First-principles data

compound; symmetry; system; functional; remark; result; experimental value
AuScSn2O6; Pmm2; at 5 GPa; DFT-PBEsol; -; volume per atom 12.8 Å^3/atom; -
NaSrSn2O6; Cmmm; on the lattice of NaSrNb2O6; DFT-r2SCAN; doubtful; electronic density of states near the Fermi level (within about 0.2 eV) 0.572 states/eV per atom; -
orthorhombic CdF8Mg3; Amm2, No. 38; -; DFT-PBEsol; -; formation enthalpy -3.18 eV atom⁻¹; -
hexagonal Cu2La; P6/mmm, No. 191; pressure: 3 GPa; DFT-PBEsol; -; "unit cell dimension a 4.241 Å; cell parameter along the c axis 3.655 Å; density ρ 7.756 g/cc; mean nearest-neighbour distance 2.651 Å; shortest Cu–neighbor distance in the first coordination shell 2.449 Å; maximum distance from Cu to its first-shell neighbors 2.449 Å"; Cu2La (P6/mmm) at ambient pressure: a = 4.346, c = 3.82 Å (300 K, powder X-ray diffraction)
α-SSn; -; ε_biax = +1.2% in the (100) plane; DFT (LDA); -; "E_strained − E_unstrained 1.921 meV per atom; mean biaxial stress (tension positive) 1.079 GPa"; -
monoclinic Mo2S3Se; C2/m, No. 12; ε_biax = +0.8% in the (100) plane; PBE+D3(BJ); -; "harmonic average of the effective mass of holes over crystal directions 0.735 m_e; E_strained − E_unstrained 1.679 meV per atom; mean biaxial stress (tension positive) 2.053 GPa"; -
orthorhombic MoSi4W; Cmme, No. 67; ε_biax = -2% in the (010) plane; optB88-vdW; -; volume per atom 13.4 Å^3/atom; -
tetragonal O5TiW; I4mm, No. 107; pressure: 3 GPa; DFT-PBE; doubtful; cell parameter along the c axis 9.124 Å; -
trigonal Mg2STe; P3m1, No. 156; -; DFT-PBEsol; -; volume per atom 27.5 Å^3/atom; -
W4GaS8; F-43m; +1.5% biaxial strain in the (001) plane; DFT-PBE; -; "E_strained − E_unstrained 3.472 meV per atom; mean biaxial stress (tension positive) 2.118 GPa"; -
LuTe; F-43m; -; r2SCAN+SOC; -; "electronic density of states near the Fermi level (within about 0.2 eV) 0.534 states/eV per atom; mean Fermi speed 5.573 10⁵ m/s"; -
InScN2; R3m; -; DFT-PBEsol; -; "C33 228.1 GPa; C44 35.13 GPa; Voigt-Reuss-Hill Poisson ratio ν_VRH 0.354; aggregate compressional wave velocity V_P 6.211 km s⁻¹; aggregate shear-wave velocity V_S 2.955 km s⁻¹; Debye temperature Θ_D from the average sound velocity 402.7 K"; -